formula	space group	system	method	remark	result	experiment
Cs₃GaF₆	R3̄, No. 148	Cl dopant on a F site (Cl_{F}), 1 out of 24	PBE0	-	calculated max. energy gap near EF 7.665 eV; calculated gap between the highest occupied and lowest unoccupied levels 7.665 eV	-
Ti5Mo5Ge3Si3	Cm	Mn substituting for Ti (next to 2 Ge, 2 Mo, 3 Si and 4 Ti), 1 in 10	HSE12s	-	density of states N(E) averaged over approximately EF ± 0.4 eV 0.388 states/eV per atom; electron spin polarization in an energy window around EF 3.30 %; net spin magnetic moment per cell 4.209 μB; maximum local spin moment 4.234 μB	-
Sc₂CoAl₄Ge₂	I4/mmm, No. 139	-	GGA-PBEsol	-	density of states N(E) averaged over approximately EF ± 0.2 eV 0.269 states/eV per atom; GH 64.61 GPa; polycrystalline Young's modulus (Hill) 160.6 GPa; elastic modulus C11 206.9 GPa; elastic modulus C12 51.71 GPa; elastic modulus C13 49.79 GPa	-
Sc₃Hf₅N₈	R3̄m, No. 166	-	r²SCAN	-	cell volume per atom 11.4 Å³ per atom	-
MnFe5Co2	Cmm2	-	MACE-MPA-0 (machine-learned potential)	-	bulk modulus B 168 GPa	-
Hf₂TaS₄Se₂	C2/m, No. 12	isolated sheet, 2 layers thick	r2SCAN+D3(BJ)	-	WF 5.21 eV	-
V₂Ni₁₃(001) surface	P1̄, No. 2	thickness t = 12.3 Å	MEAM (force field)	-	surface energy per unit area 2.20 J/m²	-
RbNa₂TaSe₄	I4̄2m, No. 121	-	GGA-PBEsol	-	elastic modulus C44 4.77 GPa	-
Al₂B₃N₅	I4̄m2, No. 119	-	AM05	-	calculated max. energy gap near EF 2.388 eV; calculated gap between the highest occupied and lowest unoccupied levels 2.388 eV	-
MgGeAs₂	I4̄2d, No. 122	Ta dopant on a Ge site (Ta_{Ge}), 1 out of 8	GGA-PBEsol	-	substitutional energy 1.06 eV	-
Sn₂Se₃	P3̄m1, No. 164	isolated sheet, thickness 1 layer	rVV10	-	density of states N(E) averaged over approximately EF ± 0.2 eV 0.494 states/eV per atom	-
α-NdB₃O₆(010) surface	-	thickness t = 8.0 Å	GGA-PBEsol	-	ionization potential (IP) 5.92 eV	-
PtSn₄	Ccce, No. 68	-	MACE-MPA-0 (machine-learned potential)	-	cell volume per atom 24.5 Å³ per atom	volume = 23.39 Å³/atom (diffraction)
Ti₂Ag₃(110) surface	P4/nmm, No. 129	thickness t = 7.1 Å	GGA-PBEsol	-	density of states N(E) averaged over approximately EF ± 0.2 eV 0.934 states/eV per atom; electron spin polarization in an energy window around EF 21.65 %; maximum local spin moment 0.731 μB	-
ScB₂C	Pmma, No. 51	N dopant on a C site (N_{C}), 1 out of 8	HSE	-	density of states N(E) averaged over approximately EF ± 0.4 eV 0.189 states/eV per atom	-
MgCdSeTe	R3m	(11-20) surface, 4.4 Å film	HISS+SOC	doubtful: it includes the strain energy of another functional's geometry	surface energy per unit area 0.29 J/m²	-